DFT results

## EuIr₂Si₂ (space group I4/mmm, No. 139)
BEEF-vdW results
length of lattice vector a: 4.130 Å
length of lattice vector c: 10.204 Å
experiment: a = 4.074, c = 10.108 Å (diffraction)

## In₂Na₂S₆Si (space group Cc, No. 9), based on the r2SCAN crystal structure
LC-ωPBE results
calculated bandgap energy: 8.55 eV
experiment: band gap 3.27 eV (monoclinic)

## orthorhombic GePt
HSEsol results
mean atomic volume: 15.9 Å³ per atom
experiment: volume 16.14 Å³/atom (diffraction)

## Hg3Se2Br2 (space group C2/m)
PBE+D3 results
mean atomic volume: 29.1 Å³ per atom
experiment: volume 28.79 Å³/atom (diffraction)

## n = 2 Ruddlesden–Popper O₇Sr₃Ti₂
r2SCAN0 results
mean atomic volume: 12.7 Å³ per atom
experiment: volume 12.92 Å³/atom (diffraction)

## FO₅PbSeV (space group Pbca, No. 61)
RPBE results
remark: it relaxed far from the starting structure
mean atomic volume: 17.5 Å³ per atom
experiment: volume 14.46 Å³/atom (293 K, diffraction)

## O₄SiZr (space group I4₁/amd, No. 141)
MS2 results
mean atomic volume: 10.9 Å³ per atom
experiment: volume 10.95 Å³/atom (diffraction)

## BaY2ZnO5 (space group Pnma)
r2SCANh results
calculated smallest direct band-gap energy Eg,dir: 4.53 eV